Calculated properties

compound	symmetry	case	lab value	functional	remark	result
zinc blende carborundum(110) surface	-	4.6 Å film, hydrogen-capped	-	LDA	-	IP 5.4 eV
magnesium monoxide (MgO)	F4̄3m	-	MgO (Fm-3m): density 3.58 g/cm³ (Irtran 5)	PBE	-	theoretical density 2.728 g/cm3; mean nearest-neighbor separation 1.997 Å; average distance between Mg and its 4 nearest neighbours 1.997 Å
lithium tetrachlorogallate (LiGaCl₄)	C2/m	-	-	PBE+D3(BJ)	-	a-axis length 11.86 Å; unit cell dimension b 3.555 Å; c-axis lattice parameter 6.117 Å; theoretical density 2.870 g/cm3; mean nearest-neighbor separation 2.382 Å; conventional-cell β 101.5 deg
B1 rubidium fluoride	-	-	volume 22.43 Å³/atom (diffraction)	PBEsol	-	atomic volume 22 Å^3/atom
TiZrC₂(110) surface	P4/mmm	20.5 Å film	-	PBE	-	WF 4.0 eV
Ge₃Bi₃Sb₂AsSe₁₂	-	atomically thin sheet	-	r2SCAN	-	mean nearest-neighbor separation 2.724 Å; vertical height h between the lowest and highest atoms 10.68 Å; a-axis length 6.929 Å; average distance between Sb and its 6 nearest neighbours 2.890 Å; average distance between As and its 6 nearest neighbours 2.813 Å
Th2S3-type Ti2O3	Pnma	(001) surface, 16.4 Å film	-	LDA	doubtful: it includes the strain energy of another functional's geometry	γ_surf 2.3 J/m2
ZrNbCN	R3m	(11-20) surface, 6.4 Å film	-	PBEsol	-	density of states within about 0.2 eV of the Fermi energy 0.408 states/eV per atom
α-lithium metagallate(112̄0) surface	-	7.3 Å film	-	PBEsol	-	IP 5.8 eV
In₂GaAlN₄	Cm	Si_Ga center, 16.7% Si	-	r2SCAN	-	a-axis length 10.98 Å; unit cell dimension b 3.302 Å; c-axis lattice parameter 5.815 Å; average bond length at the dopant site (4 nearest neighbors) 1.788 Å; volumetric strain based on volume per atom -0.463 %
gamma-lithium metaaluminate(001) surface	-	11.0 Å film	-	LDA	-	E_vac − E_CBM 2.8 eV
diiron arsenide (Fe₂As)	P4/nmm	(001)-oriented surface, 11.6 Å film	-	PBEsol	-	γ_surf 1.0 J/m2